Formula & Space group & System & Theory & Result & measured \\
\hline
MnP-type nickel monosilicide & - & - & GGA-PBEsol & lattice constant a 5.116 Å; lattice constant b 3.353 Å; lattice constant c 5.506 Å; density 6.102 g/cm³; mean distance to the nearest neighbour 2.265 Å; shortest distance between two atoms 2.265 Å & a = 5.173, b = 3.338, c = 5.605 Å (diffraction, on the paper's own axes), density = 5.92 g/cm³ \\
NbWS4 & - & 2D sheet & GGA-PBE & lattice constant a 3.276 Å; lattice constant b 5.685 Å; mean distance to the nearest neighbour 2.432 Å; height between the outermost atoms 3.143 Å; mean distance from Nb to its 6 nearest neighbours 2.469 Å & - \\
Ga3Al3N5P & P3m1 & - & GGA-PBE & lattice constant a 3.268 Å; lattice constant c 16.18 Å & - \\
C16 Zr2Ni & I4/mcm & silver-for-nickel substitution (AgNi), doped with 12.5% silver & GGA-PBE & lattice constant a 6.569 Å; lattice constant c 5.239 Å; mean distance from the doped site to its 10 nearest neighbours 2.837 Å; change in volume per atom 2.108 % & - \\
CuSnO2 & P4mm & - & PBE+D3(BJ) & lattice constant a 3.858 Å; lattice constant c 4.044 Å; density 5.909 g/cm³; mean distance to the nearest neighbour 2.035 Å; mean spacing of the layers 4.044 Å & - \\
ordered In0.8Ga0.2Sb & I-4 & - & GGA-PBE & lattice constant a 10.35 Å; lattice constant c 6.552 Å & - \\
Zn6S2SeTe3 & P3m1 & gallium-for-zinc substitution (GaZn) (site 4 of 6), doped with 5.56% gallium & r2SCAN meta-GGA & lattice constant a 4.127 Å; lattice constant c 20.16 Å; mean distance from the doped site to its 4 nearest neighbours 2.646 Å; change in volume per atom 1.107 % & - \\
Ga3SbS4 & I4/mmm & - & GGA-PBEsol & lattice constant a 5.384 Å; lattice constant c 10.62 Å; density 4.954 g/cm³; mean distance to the nearest neighbour 2.635 Å; shortest distance between two atoms 2.591 Å & - \\
ordered Ga0.5Al0.5N & P3m1 & carbon-for-nitrogen substitution (CN) (site 5 of 8), doped with 4.17% carbon & r2SCAN meta-GGA & lattice constant a 3.147 Å; lattice constant c 20.45 Å; mean distance from the doped site to its 4 nearest neighbours 1.949 Å; change in volume per atom 0.458 % & - \\
LiZn3SbO6 & R-3c & platinum-for-lithium substitution (PtLi), site fraction 1/4 & GGA-PBEsol & lattice constant a 9.094 Å; lattice constant c 10.99 Å; mean distance from the doped site to its 6 nearest neighbours 2.410 Å; change in volume per atom 2.467 % & - \\
willemite-II silicon nitride & - & carbon-for-nitrogen substitution (CN), doped with 6.25% carbon & GGA-PBE & lattice constant a 6.534 Å; mean distance from the doped site to its 3 nearest neighbours 1.834 Å; change in volume per atom 1.199 % & - \\
LaBi2 & Cmce & - & GGA-PBEsol & lattice constant a 6.564 Å; lattice constant b 6.439 Å; lattice constant c 18.09 Å & - \\
silver tetrafluoroaurate & I4/mcm & - & DFT-LDA & lattice constant a 5.522 Å; lattice constant c 10.59 Å & a = 5.791, c = 10.817 Å (synchrotron powder XRD) \\
Ge5SiN8 & I-4 & - & GGA-PBEsol & lattice constant a 6.770 Å; lattice constant c 6.712 Å & - \\
thallium(I) arsenate & P6_3 & - & GGA-PBE & lattice constant a 9.116 Å; lattice constant c 5.366 Å & a = 8.526, c = 5.238 Å (single crystal, 298 K, single-crystal X-ray diffraction) \\
PdAu & - & (110) film, about 10 Å thick ({100} on the underlying cubic axes) & GGA-PBEsol & lattice constant a 3.964 Å; lattice constant b 3.981 Å; mean distance to the nearest neighbour 2.788 Å; height between the outermost atoms 7.984 Å & - \\
SiP2 & Pbam & - & PBE+D3(BJ) & lattice constant a 9.452 Å; lattice constant b 13.87 Å; lattice constant c 3.446 Å & a = 10.08, b = 13.98, c = 3.436 Å (on the paper's own axes) \\
ErYFe4 & F-43m & Zr substituting for Er, 1 in 4 & GGA-PBE & lattice constant a 7.209 Å; mean distance from the doped site to its 16 nearest neighbours 2.997 Å; change in volume per atom -1.022 % & - \\
TaWS4 & Cm & - & PBE+D3(BJ) & lattice constant a 11.98 Å; lattice constant b 3.233 Å; lattice constant c 5.615 Å; density 7.623 g/cm³; mean distance to the nearest neighbour 2.422 Å; β of the conventional cell 99.03 ° & - \\
C15 ScIr2 & - & - & GGA-PBEsol & lattice constant a 7.329 Å & a = 7.346 Å (C15 Cu2Mg type) \\
Ti3CN2 & C2/m & - & r2SCAN meta-GGA & lattice constant a 9.534 Å; lattice constant b 4.261 Å; lattice constant c 6.030 Å & - \\
Zr3Sn & Fm-3m & - & GGA-PBEsol & lattice constant a 6.991 Å & - \\
NaCl-type scandium phosphide & - & - & GGA-PBE & lattice constant a 5.309 Å; density 3.370 g/cm³; mean distance to the nearest neighbour 2.655 Å; shortest distance between two atoms 2.655 Å & a = 5.312 Å (X-ray diffraction), density = 3.28 g/cm³ (X-ray) \\
ScGaAl2O6 & R3 & germanium-for-gallium substitution (GeGa), site fraction 1/4 & GGA-PBEsol & lattice constant a 5.003 Å; lattice constant c 13.22 Å; mean distance from the doped site to its 6 nearest neighbours 2.076 Å; change in volume per atom 0.789 % & - \\
MgSnAs2 & R3m & copper-for-magnesium substitution (CuMg), site fraction 1/7 & GGA-PBEsol & lattice constant a 4.245 Å; lattice constant c 20.74 Å; mean distance from the doped site to its 4 nearest neighbours 2.348 Å; change in volume per atom -2.174 % & - \\
AgCuS2 & P2_1/c & - & GGA-PBE & lattice constant a 5.601 Å; lattice constant b 4.730 Å; lattice constant c 6.089 Å; density 4.960 g/cm³; mean distance to the nearest neighbour 2.319 Å; β of the conventional cell 102.1 ° & - \\
LuIn3 & Pm-3m & - & DFT-LDA & lattice constant a 4.470 Å; density 9.659 g/cm³; mean distance to the nearest neighbour 3.161 Å; shortest distance between two atoms 3.161 Å & a = 4.553 Å (diffraction) \\
ordered In0.125Ga0.875Se & P1 & - & PBE+D3(BJ) & lattice constant a 3.802 Å; lattice constant b 6.586 Å; lattice constant c 16.49 Å & - \\
InAlPSb & P3m1 & - & GGA-PBE & lattice constant a 4.301 Å; lattice constant c 7.050 Å & - \\
Ge2Si & P3m1 & - & GGA-PBE & lattice constant a 3.995 Å; lattice constant c 9.781 Å & - \\
KSbS2 & C2/c & - & r2SCAN meta-GGA & lattice constant a 8.857 Å; lattice constant b 9.195 Å; lattice constant c 6.898 Å; density 3.134 g/cm³; mean distance to the nearest neighbour 2.637 Å; β of the conventional cell 121.9 ° & a = 8.75, b = 8.98, c = 6.84 Å (on the paper's own axes), density = 3.26 g/cm³ (monoclinic, X-ray density) \\
Pt4NiSi5 & P3m1 & aluminum-for-silicon substitution (AlSi) (site 2 of 5), doped with 20% aluminum & GGA-PBE & lattice constant a 3.772 Å; lattice constant c 13.09 Å; mean distance from the doped site to its 7 nearest neighbours 2.538 Å; change in volume per atom 0.334 % & - \\